Simulation summary

1T-PdSe2 (P-3m1) / LDA (remark: without LO-TO splitting) / top optical phonon 232 cm-1; vs lab value: PdSe2 (orthorhombic puckered pentagonal layered, Pbca): highest zone-centre phonon 271.5 cm⁻¹ (300 K, Raman)
wurtzite zinc oxide, (11-20) in-plane biaxial strain of +1.6%, no out-of-plane cell relaxation / HSE06 / theoretical smallest direct gap 2.233 eV; vs lab value: unstrained ZnO (wurtzite, P63mc): band gap 3.2 eV
Li2HgSnSeTe3 (Cm) / MACE-MPA-0 (machine-learned potential) (remark: without LO-TO splitting) / top optical phonon 325 cm-1
tetragonal zinc silicon nitride (ZnSiN2) (I-42d, #122) / SOGGA / lowest optical phonon at the zone centre (negative if imaginary) 177.1 cm⁻¹ / mean electronic relative permittivity 5.280 / long-wavelength refractive index (mean over directions) 2.298 / birefringence (extraordinary less ordinary index) -0.030; vs lab value: ZnSiN2 (Pna21): refractive index 2.18 (film, at 676.4 nm, in the basal plane, TM guided mode, assumed to be n_y)
Ba2P (Pnnm) / r2SCAN / shear modulus (Hill average) 9.41 GPa / Young's modulus (Hill average) 25.00 GPa / Poisson's ratio (Hill average) 0.329 / longitudinal speed of sound in a polycrystal 3.181 km/s / transverse speed of sound in a polycrystal 1.607 km/s / elastic Debye temperature 149.2 K
RbAuS (Cmcm) / HSE06 / energy of formation -0.8 eV/atom
monoclinic InGaRbCsO4 (P2/m, #10) / HSE06 / theoretical smallest direct gap 3.792 eV
tetragonal PtTiZr (P4/nmm, #129) / PET-OMat-S (machine-learned potential) / shear modulus (Hill average) 47.07 GPa / Young's modulus (Hill average) 127.2 GPa / elastic constant C11 206.0 GPa / elastic constant C12 118.5 GPa / elastic constant C13 125.4 GPa / elastic constant C33 148.3 GPa
tetragonal Ti4ScHf3As4 (I4mm, #107), keeping the Hf3ScTi4P4 lattice / r2SCAN+SOC / density of states within about 0.4 eV of the Fermi level 0.498 states/eV per atom
trigonal B2Al4AsSb5 (P3m1, #156), under +2.25% shear between [0001] and [1-100] / r2SCAN / mean distance to the nearest neighbour 2.435 Å / shortest distance from As to its first shell of neighbours 2.457 Å / longest distance from As to its first shell of neighbours 2.496 Å
monoclinic BaAs2 (P21/m, #11) / HSE06 / energy of formation -0.9 eV/atom
monoclinic ThBaRb2Te4 (P2/m, #10) / HISS / theoretical smallest direct gap 2.171 eV
monoclinic La6Ge2SeS3 (C2, #5) / PBEsol / bulk modulus 74 GPa
PdBi2 (Pa-3) / r2SCAN / theoretical band gap 0.0 eV; vs lab value: PdBi2 (C2/m): band gap 0 eV (a metal, no gap)
rhombohedral GaCo3Mg2 (R-3m, #166), under biaxial strain of -1% in the (0001) plane / r2SCAN+rVV10 / density of states within about 0.2 eV of the Fermi level 0.325 states/eV per atom / spin polarisation near the Fermi level -24.69 % / largest spin moment on one atom 1.595 μB / energy relative to the unstrained cell 2.674 meV/atom / mean in-plane stress, positive in tension -3.120 GPa
epsilon-iron, under biaxial strain of +0.75% in the (11-20) plane / r2SCAN+rVV10 / density of states within about 0.2 eV of the Fermi level 1.183 states/eV per atom / mean Fermi velocity 3.777 10⁵ m/s / energy relative to the unstrained cell 2.369 meV/atom / mean in-plane stress, positive in tension 5.008 GPa